GGA-PBEsol predicts that a (001)-oriented surface of W2Mo5 (space group C2/m, No. 12) (15.5 Å thick film) has a density of states within about 0.2 eV of the Fermi level of 0.734 states/eV per atom.
GGA-PBE predicts that a substitutional aluminum impurity in Ru (space group Fm-3m, No. 225) (site fraction 1/27) has a substitution energy of -0.95 eV.
optB86b-vdW gives fcc Ir a computed band gap of 0.00 eV. As measured, it has a band gap of 0 eV (fcc, a metal, no gap).
WC gives Ga3PN2 (space group Cmc21, No. 36) (remark: doubtful: it includes the strain energy of another functional's geometry) an energy of mixing from GaP and GaN in the P3m1 structure of 114.2 meV/atom.
r2SCAN meta-GGA predicts that ordered In0.75Ga0.25As0.5P0.5 (space group Amm2, No. 38) has a volume of 25.6 Å³ per atom.
GGA-PBEsol gives the (11-20) surface of ZnGaPS (space group R3m) (3.8 Å film) an electron affinity of 3.39 eV.
PBE+SOC predicts that a 2D sheet of TaW2S6 (remark: doubtful: it includes the strain energy of another functional's geometry) has a formation energy of -0.88 eV per atom.
GGA-PBE predicts that a 2D sheet of Si3C5 has a mean distance to the nearest neighbour of 1.607 Å, a height between the outermost atoms of 0.000 Å, a lattice constant a of 5.902 Å, a mean distance from C to its 3 nearest neighbours of 1.667 Å and a mean distance from Si to its 3 nearest neighbours of 1.777 Å.
PW91 gives a (100)-oriented surface of HfSnO4 (space group Cmmm, No. 65) (10.2 Å thick film) an ionization potential of 7.28 eV.
PET-OMat-S+D3(BJ) (machine-learned potential) gives YTaBr2Cl6 (space group P1, No. 1) a bulk modulus of 11 GPa.
GGA-PBE gives a (11-20)-oriented surface of ZrTaC2 (space group R-3m, No. 166) (4.8 Å thick film) a work function of 3.79 eV.
PBE0@PBE predicts that a 2D sheet of CdCl2 (space group P-4m2, No. 115) (number of layers: 2) (remark: doubtful: the cell may not be fully relaxed) has a computed smallest direct gap of 5.502 eV. When bulk CdCl2 (R-3m) is measured, the band gap is 6.4 eV (single crystal, near-normal-incidence reflectance).
DFT-LDA predicts that a neutral vacancy on the carbon sublattice (next to 1 Nb, 4 Ta and 1 Ti) in TiTaNbC3 (space group I4mm, No. 107) (30-atom supercell, elemental reference states) has a formation energy of 0.46 eV.
PET-OMat-S+D3(BJ) (machine-learned potential) gives a neutral vacancy on the lanthanum sublattice in LaOI (space group P4/nmm, No. 129) (24-atom supercell, elemental reference states) a formation energy of 11.68 eV.
GGA-PBE gives a (11-20)-oriented surface of ordered Mg0.5Zn0.5O (space group P-6m2, No. 187) (7.0 Å thick film) an electron affinity of 3.58 eV.
RPBE gives Al6As5P (space group P31m, No. 157) a formation energy of -0.53 eV per atom.
GGA-PBEsol gives NbSiC2 (space group Pm, No. 6) a density of states within about 0.4 eV of the Fermi level of 0.313 states/eV per atom.
RPBE predicts that a (001)-oriented surface of NaCl-type ScSb (8.8 Å thick film) (remark: doubtful: it includes the strain energy of another functional's geometry) has a surface energy of 0.42 J/m².
GGA-PBE gives a neutral vacancy on the bismuth sublattice in Sr4Bi3 (space group I-43d, No. 220) (calculated in a cell of 28 atoms) a mean outward shift of the defect site's first shell of neighbours of 0.217 Å and a largest shift of a host atom of 0.300 Å.
SevenNet-l3i5 (machine-learned potential) predicts that PbSn4Se5 (space group I4/mmm, No. 139) has a lowest optical phonon at the zone centre (negative if imaginary) of -48.24 cm⁻¹.
DFT-LDA gives germanium incorporated on the aluminum sublattice in ordered Ga0.5Al0.5P0.5As0.5 (space group R3m, No. 160) (site fraction 1/7) (remark: doubtful: it includes the strain energy of another functional's geometry) a substitution energy of 1.82 eV.
r2SCAN meta-GGA predicts that V substituting for Hf in HfZrTiN3 (space group P3m1) (1 in 4) (remark: doubtful: it includes the strain energy of another functional's geometry) has a substitution energy of 1.22 eV.
GGA-PBEsol gives a (11-20)-oriented surface of HfLiGa (space group P-6m2, No. 187) (4.4 Å thick film) a work function of 3.29 eV.
r2SCAN meta-GGA predicts that a (11-20)-oriented surface of In2Bi (space group P-6m2, No. 187) (13.6 Å thick film) has a density of states within about 0.2 eV of the Fermi level of 0.471 states/eV per atom.